| Compound | Symmetry | System | Functional | Remark | Result | expt. |
|---|---|---|---|---|---|---|
| KB2SbO6 | R-3 | - | SevenNet-l3i5 (machine-learned potential) | - | E_f -2.1 eV/atom | - |
| CrVC | P3m1 | - | MACE-MPA-0 (machine-learned potential) | - | K0 274 GPa | - |
| AlGe2Sb | I-42d | - | HSE06 | - | calculated minimum direct energy gap 0.933 eV | - |
| Cu2SiS3 | Imm2 | - | HSE06 | - | electron effective mass 0.41 m0 | - |
| monoclinic silver carbonate | - | under an applied pressure of 12 GPa | LDA | - | V/N 10 Å³/atom | Ag2CO3 (P21/m) at ambient pressure: volume 12.57 Å³/atom (diffraction) |
| Zn3MgS2Te2 | R3m | - | rev-vdW-DF2 | - | calculated minimum direct energy gap 0.442 eV | - |
| MoSi2C3 | I-4m2 | - | PET-OMAD-S (machine-learned potential) | - | V/N 11 Å³/atom | - |
| wurtzite zinc sulfide | - | under +6.75% shear between [0001] and [11-20] | DD-r2SCANH | - | calculated minimum direct energy gap 3.763 eV | unstrained ZnS (2H, P63mc): band gap 3.91 eV (2 K, gap at Gamma) |
| Mg2AgAlTe4 | I-42m | - | PBEsol | - | V/N 32 Å³/atom | - |
| AgTaHf | P4/nmm | - | PBEsol | - | elastic stiffness c33 202.2 GPa; elastic stiffness c44 83.10 GPa; free-carrier plasma energy averaged over all directions 4.821 eV; basal-plane Drude plasma energy ħω_p 5.277 eV; Drude ħω_p (c-axis component) 3.748 eV; orientation-averaged ρλ product 9.843 10⁻¹⁶ Ω m² | - |
| B4NP2As | R3m | - | PET-OMat-S (machine-learned potential) | - | K0 160 GPa | - |
| Ra4S3O | C2/m | - | HSE06 | - | calculated E_gap 2.9 eV | - |
| VHf3Si4 | Pmmm | - | HSE06 | - | calculated E_gap 0.0 eV | - |
| GaCo3Sc2 | R-3m | under an applied pressure of 10 GPa | HSE06 | - | min. optical phonon freq. at Γ (imag. as negative) 113.2 cm^-1 | - |
| gallium ferrite | P63/mmc | - | HSE06 | not the ground state | min. optical phonon freq. at Γ (imag. as negative) 98.41 cm^-1 | - |
| KIn2 | Imma | - | r2SCAN | without LO-TO splitting | top zone-centre optical mode 131 cm^-1 | - |
| Ti2Co | I4/mcm | on the lattice of Zr2Co | PET-OMat-S (machine-learned potential) | without LO-TO splitting | top zone-centre optical mode 193 cm^-1 | - |
| Ga3Co2Ni | P4/mmm | - | HSE06 | - | average DOS within approximately ±0.2 eV of the Fermi level 0.176 states/eV per atom; Voigt–Reuss–Hill shear modulus 93.07 GPa; aggregate Young's modulus Y (VRH) 240.2 GPa; elastic stiffness c11 315.7 GPa; elastic stiffness c12 110.8 GPa; elastic stiffness c13 156.0 GPa | - |
| Zn2LiNaCs2O4 | Cm | - | r2SCAN | - | calculated minimum direct energy gap 2.550 eV | - |
| SnScTe | P4/nmm | under an applied pressure of 1 GPa | PBEsol | - | V/N 24 Å³/atom | - |
| Ruddlesden-Popper Fe2Sr3O6 | - | under +4.5% shear between [001] and [110] | HSE06 | not the ground state | largest local spin magnetic moment μ_spin 3.982 Bohr magnetons; energy relative to the unstrained structure 4.886 meV atom⁻¹; σ_shear 2.502 GPa | - |
| Sn6S5Te | C2/m | - | SevenNet-0 (machine-learned potential) | - | V/N 27 Å³/atom | - |
| Lu4S4TeSe | C2/m | on the lattice of Y4S4TeSe | PET-MAD-S 1.6 (machine-learned potential) | without LO-TO splitting | top zone-centre optical mode 304 cm^-1 | - |
| Mg4P6As12S | I-43m | - | HSE06 | - | V/N 26 Å³/atom | - |
| diiron silicide | P-3m1 | (0001) biaxial strain, ε = +1% | r2SCAN | doubtful | min. optical phonon freq. at Γ (imag. as negative) 127.3 cm^-1 | - |
| In3Al4SbAs6 | Cm | - | HSE06 | - | V/N 26 Å³/atom | - |
| Ca2In4Si3Ge | Cm | - | PET-MAD-S 1.6 (machine-learned potential) | - | polycrystalline shear wave velocity 2.530 km s⁻¹; Debye temperature ΘD from the average sound velocity 287.4 K | - |
| TiNaRb2OF5 | I4mm | - | AM05 | - | mh* (harmonic average over directions) 4.292 m0 | - |
| In3AgLa2 | P3m1 | under an applied pressure of 4.5 GPa | r2SCAN | - | relative change in volume ΔV/V0 -6.662 % | - |
| HfLi2Ca2Se5 | C2/m | - | r2SCAN | - | E_f -1.8 eV/atom | - |
| LaAu2Pt3 | Cmmm | - | r2SCAN | - | calculated E_gap 0.0 eV | - |
| h-boron nitride | P63/mmc | - | TASK | - | calculated minimum direct energy gap 6.262 eV | BN (hexagonal (layered), P63/mmc): smallest direct gap 6.42 eV (film, 300 K, photocurrent excitation spectroscopy) |